DFT results

Formula	Space group	Case	Theory	Remark	Result	measured
InGaO3	R32, rhombohedral	+3% biaxial strain in the (10-10) plane, other dimensions held	HSE06@PBE	-	calculated band-gap energy 2.68 eV	unstrained InGaO3 (β-Ga2O3 type, C2/m): band gap 3.3 eV (approximate)
Rb2AgSbCl6	Fm-3m, cubic	-	PBEsol	-	atomic volume 28.9 A^3/atom	-
ordered Mg0.5Hg0.5Se	P-4m2, tetragonal	-	MS2	-	enthalpy of formation -0.76 eV per atom	-
Sb6TeSe5	P3m1, trigonal	-	PBE+D3(BJ)	-	enthalpy of formation -0.21 eV per atom	-
Ta3WC4	Pm-3m, cubic	-	r²SCAN+D3(BJ)+SOC	-	enthalpy of formation -0.50 eV per atom	-
V2Se5	I4/mmm, tetragonal	at 1.5 GPa	LDA	-	atomic volume 32.4 A^3/atom	-
NbNiGe	Pnma, orthorhombic	-	PBE	-	enthalpy of formation -0.50 eV per atom	-
MnIrB2P2	P1, triclinic	-	PBEsol	-	length of lattice vector a 3.224 angstrom; lattice parameter b 4.155 angstrom; c-axis length 5.344 angstrom; calculated density 8.083 g/cm^3; average nearest-neighbour interatomic distance 2.009 angstrom	-
Cr3Hf2ZrN6	Amm2, orthorhombic	-	PBEsol	-	atomic volume 10.3 A^3/atom	-
ZrTiC2	P4/mmm	-	PBE	doubtful: it includes the strain energy of another functional's geometry	total energy with respect to the C2/m structure 20.44 meV atom⁻¹	-
InAlO3	R3c, rhombohedral	-	RPBE	doubtful: it includes the strain energy of another functional's geometry	enthalpy of formation -2.01 eV per atom	-
BiVC2	P6_3mc, hexagonal	-	PET-OMAD-S+D3(BJ) (machine-learned potential)	doubtful: it relaxed to a cell whose proportions differ from the given one's by over 8%; without LO-TO splitting	ω_max(Γ) 759 cm^-1	-
AlB5P6	P-6m2, hexagonal	-	PBE+D3(BJ)	-	atomic volume 16.9 A^3/atom	-
zinc-blende GaAs	F-43m	-0.75% biaxial strain in the (110) plane	PBEsol+D3(BJ)	-	E_strained − E_unstrained 1.430 meV atom⁻¹; average in-plane normal stress (+ tensile, − compressive) -1.107 GPa	-
SiGe3	P-6m2	-	GFN1-xTB (tight binding)	-	minimum optical phonon frequency ω_min at the Γ point (imaginary modes negative) 44.16 cm^-1	-
TiReSe4	P-6m2, hexagonal	-	PBE+D3(BJ)	-	length of lattice vector a 3.397 angstrom; c-axis length 12.17 angstrom; calculated density 7.511 g/cm^3; average nearest-neighbour interatomic distance 2.534 angstrom; smallest first-neighbour distance of rhenium 2.523 angstrom; first-shell Re bond distance (max.) 2.523 angstrom	-
gamma-titanium aluminide	P4/mmm, tetragonal	-	PET-OMat-S (machine-learned potential)	-	atomic volume 16.2 A^3/atom	-
Ga4AlIn3As8	R3m	-	LDA	-	enthalpy of formation -0.26 eV per atom	-
EuIn2Si2	P4mm	on the lattice of CaIn2Si2	PBE	-	magnetization M 1.37 μB per atom	-
SrNiV3O8	R-3m	-	r²SCAN	-	magnetization M 0.39 μB per atom	-
Cr3B4	Immm, orthorhombic	-	r²SCAN+rVV10	-	electronic DOS in a window of about ±0.2 eV centered on the Fermi energy 0.609 states/eV per atom	-
ordered MgSn0.5Si0.5O3	Cm, monoclinic	-	rigid-ion Morse (force field)	doubtful: it relaxed to a cell whose proportions differ from the given one's by over 8%	atomic volume 11.2 A^3/atom	-
SrMnGe3O9	P-6c2, hexagonal	-	PBE+U	-	max. atomic spin moment m_s 3.070 Bohr magnetons	-
8H-zinc sulfide	-	-	PBEsol	-	atomic volume 19.2 A^3/atom	volume 19.71 Å³/atom (8-layer polytype, diffraction)
γ-silicon nitride	Fd-3m, cubic	-2.4% biaxial strain in the (001) plane	PBEsol	doubtful	hole eff. mass (directional harmonic avg.) 0.679 mₑ	-
InCu2Sb	P-6m2, hexagonal	-	SevenNet-0 (machine-learned potential)	without LO-TO splitting	ω_max(Γ) 206 cm^-1	-
Fe4P	Pm-3m	-	r²SCAN	-	electronic DOS in a window of about ±0.2 eV centered on the Fermi energy 0.647 states/eV per atom; spin polarization ratio near the Fermi energy -60.82 %; max. atomic spin moment m_s 3.407 Bohr magnetons	-
V2CrCo6Ni3	R-3m	-	PBE	-	atomic volume 10.9 A^3/atom	-
D03 Cu3Al	-	-	PBE	-	electronic DOS in a window of about ±0.2 eV centered on the Fermi energy 0.276 states/eV per atom; average v_F 11.65 10⁵ m/s	-
diamond cubic Si	Fd-3m	-	PBEsol	-	Poisson's ratio (Hill) 0.231; Vickers hardness predicted by an empirical model 9.299 GPa; polycrystalline longitudinal sound velocity 8.695 km/s; polycrystalline transverse sound velocity 5.144 km/s; θ_D from elastic constants 624.6 K	Poisson's ratio 0.27 (single crystal, in (100) plane), Knoop hardness 1150 kgf/mm² (diamond, 300 K), longitudinal speed of sound 8490 m/s (typical value), transverse speed of sound 5.4 km/s, Debye temperature 645 K (cubic, single crystal)
PbSnBi2	R3m, rhombohedral	-	LDA	doubtful: the k-mesh, or the interpolation on it, may be too coarse	electronic DOS in a window of about ±0.2 eV centered on the Fermi energy 0.536 states/eV per atom; average v_F 10.03 10⁵ m/s	-
Fe2Pt3Ni3	P-4m2, tetragonal	-1% biaxial strain in the (001) plane	PBEsol	-	atomic volume 12.5 A^3/atom	-